First-principles data

Ge4TiSnO8 in P2/m by DFT (PBEsol) → theoretical VBM–CBM gap 0.94 eV
ordered Mg0.5Zn0.5In2O4 in #216 by DFT (PBE) → theoretical lowest direct bandgap 1.698 eV
Tl3IrF6 in #225 by DFT (PBEsol) → electron band mass 0.48 m₀
ordered FeSn0.5Si0.5 in #187, 9 GPa by CHGNet 0.3.0 (machine-learned potential) → V/N 14.1 Å3/atom
Ti3Co3Ge2Si in P-62m, +1% biaxial strain in the (0001) plane, other dimensions held by DFT (PBEsol) (remark: doubtful: the average over energy may be far from the value at the Fermi level itself, and can even change the other way) → DOS near EF (about ±0.2 eV) 0.884 states/eV per atom
Mg2PtO4 in Imma, -0.75% uniaxial strain along [001] by DFT (LDA) → distance from O to its farthest first-shell neighbor 2.088 Å, mean strain normal to the load axis 0.265 %
GaAl5Sb3As3 in #156 by PET-OMat-S (machine-learned potential) → compression modulus 55 GPa
ZrSn3S8 in #166, -0.8% axial strain in the [0001] direction by WC → hole effective mass (harmonic mean over directions) 0.981 m₀
In2GeSiO7 in #8, biaxially strained by -1% in the (010) plane by DFT (PBEsol) → distance from O to its farthest first-shell neighbor 1.763 Å, out-of-plane strain normal to (010) 1.169 %
WC-type NbN in P-6m2 by CHGNet 0.3.0 (machine-learned potential) → elastic stiffness constant C44 67.14 GPa, polycrystalline Poisson's ratio ν (Hill average) 0.418, polycrystalline P-wave velocity 7.314 km/s, transverse acoustic velocity vT in polycrystalline form 2.740 km/s, Debye temperature from elastic constants 414.8 K [experiment: NbN (hexagonal epsilon-NbN, P63/mmc): Poisson's ratio 0.272 (ceramic, 300 K, ultrasonic interferometry), longitudinal speed of sound 8.77 km/s (ceramic, 300 K, ultrasonic interferometry), transverse speed of sound 4.91 km/s (ceramic, 300 K, ultrasonic interferometry); NbN (phase not stated): Debye temperature 309 K]
SnSi2C3 in #44 by DFT (PBEsol) → electron band mass 0.29 m₀
Ru3PtRh2 in #156, biaxially strained by -1% in the (0001) plane by PET-OMat-S (machine-learned potential) → V/N 14.0 Å3/atom
Ge2SSe3 in C2, +0.8% uniaxial strain along [001] by DFT (PBE) → static εr 9.8
Ba2PNbO6 in P4/mmm by DFT (PBE) → V/N 13.9 Å3/atom
Zn2PBr in #166 by DFT (PBE) → theoretical VBM–CBM gap 0.00 eV
BaFe2P2Br2 in #12 by MACE-MPA-0 (machine-learned potential) → minimum optical phonon frequency ω_min at the Γ point (imaginary modes negative) 58.50 cm-1
ordered Zr0.6Ti0.4O2 in #139, 1.5 GPa by r2SCAN+rVV10 → theoretical VBM–CBM gap 1.74 eV
W2Mo2S7Te in P3m1, +0.75% biaxial strain in the (0001) plane by PBE+D3(BJ) → theoretical lowest direct bandgap 1.018 eV
SiO2 (silica) in #15 by DFT (PBE) → V/N 15.5 Å3/atom [experiment: volume 17.22 Å³/atom (diffraction)]
GdGaAl2O6 in #8 by DFT (PBEsol) → V/N 11.6 Å3/atom
La2ScYO6 in #123 by DFT (PBE) → V/N 14.8 Å3/atom
Ga2Al2GeO8 in #12, +1% axial strain in the [010] direction by PET-MAD-S 1.6 (machine-learned potential) → V/N 10.3 Å3/atom
SnCdZn2O4 in #6 by HSE06@PBE → theoretical VBM–CBM gap 0.95 eV
SnGeSiO6 in P2 by DFT (PBE) → theoretical lowest direct bandgap 2.681 eV